Ru2FeSn (Fm-3m, No. 225) / MACE-MPA-0 (machine-learned potential) / volume 15.2 Å³ per atom [observed: volume 14.91 Å³/atom (diffraction)]
MoRuPt4Si6 (Pm, No. 6), under +3.38% shear between [010] and [001] / RPBE / density of states within about 0.4 eV of the Fermi level 0.290 states/eV per atom
ScGe2SbTe5 (P3m1, No. 156), +3% equibiaxial strain in (0001) / rev-vdW-DF2 / hole mass (harmonic mean over directions) 0.123 m_e / energy relative to the unstrained cell 12.34 meV/atom / mean in-plane stress, positive in tension 2.196 GPa
Y3Si6N11 (P4bm, No. 100), uniaxially strained by -1% along [001] / MACE-MPA-0+D3(BJ) (machine-learned potential) / volume 11.7 Å³ per atom
MoRu (P-6m2, No. 187) / PET-MAD-S 1.6 (machine-learned potential) / energy of formation 0.08 eV per atom
ordered Sn0.25Ge0.75 (P-6m2, No. 187), +2% equibiaxial strain in (0001) / r²SCAN / lattice constant a 4.257 Å / lattice constant c 13.59 Å / density 5.241 g/cm³ / mean distance to the nearest neighbour 2.510 Å / shortest distance from Sn to its first shell of neighbours 2.624 Å / longest distance from Sn to its first shell of neighbours 2.847 Å
ordered AlAs0.5Sb0.5 (P3m1, No. 156) / LDA / hole mass (harmonic mean over directions) 0.234 m_e / shear modulus (Hill average) 35.47 GPa / Young's modulus (Hill average) 89.66 GPa / elastic constant C11 114.9 GPa / elastic constant C12 41.55 GPa
rock-salt hafnium monocarbide (Fm-3m, No. 225) / WC / density of states within about 0.2 eV of the Fermi level 0.143 states/eV per atom / shear modulus (Hill average) 191.0 GPa / Young's modulus (Hill average) 458.8 GPa / elastic constant C11 541.9 GPa / elastic constant C12 113.0 GPa / elastic constant C44 176.7 GPa [observed: shear modulus 179 GPa (ceramic, 298 K, self-bonded sintered compact), Young's modulus 414 GPa, C11 500 GPa, C12 114 GPa (B1 NaCl, 298 K), C44 180 GPa]
2H-copper(I) aluminate, +2.4% biaxial strain parallel to (0001), zero out-of-plane strain / r²SCAN / static permittivity 9.2 [observed: unstrained CuAlO2 (R-3m): static permittivity 9.3 (single crystal, in the basal plane, infrared reflectance and fringe fit)]
SiWO5 (Pm, No. 6) / GGA-PBEsol / lattice constant a 5.004 Å / lattice constant b 3.259 Å / lattice constant c 6.283 Å / density 5.117 g/cm³ / mean distance to the nearest neighbour 1.740 Å / β of the conventional cell 112.4 °
SrLa2Ni2O7 (I4/mmm, No. 139) / PBE+U / energy of formation -2.59 eV per atom
Mo3CrN4 (P-3m1, No. 164), uniaxially strained by +1.6% along [1-100] / PBE+rVV10L / density of states within about 0.2 eV of the Fermi level 0.575 states/eV per atom